| crystal | symmetry | system | theory | remark | result | experimental value |
|---|---|---|---|---|---|---|
| wurtzite AlAs | P63mc | (11-20) surface, 8.0 Å film | GGA-PBEsol | - | mean nearest-neighbour (NN) spacing 2.429 Å; slab thickness between the outermost nuclei 6.461 Å; shortest interatomic distance 2.410 Å | - |
| full-Heusler Co2FeAl | - | (110) face, 6.0 Å film | SevenNet-0 (machine-learned potential) | - | surface energy 2.39 J/m^2 | - |
| Sb2Se2Te | - | atomically thin sheet, under +1.5% of biaxial strain in its plane | PBE+D3(BJ) | doubtful | valence band maximum below the vacuum level 5.12 eV | - |
| Ti2AlC MAX phase | - | - | PET-MAD-S 1.6 (machine-learned potential) | - | volume per atom 13.9 A^3/atom | - |
| HfWN2 | P-6m2 | O substituting for N, 1 in 18 | GGA-PBE | - | energy of substitution -0.43 eV | - |
| PbHfS3 | Pnma | (010) surface, 3.8 Å film | HSE06 hybrid DFT | - | electron affinity 3.76 eV | - |
| bcc V | - | (110) face, 8.4 Å film | r2SCAN meta-GGA | - | vacuum work function 4.94 eV | V (Im-3m): work function 4.3 eV |
| CrP | P6_3/mmc | (11-20) face, 7.6 Å film | DFT-LDA | doubtful | mean nearest-neighbour (NN) spacing 2.209 Å; slab thickness between the outermost nuclei 6.194 Å; shortest interatomic distance 2.142 Å | - |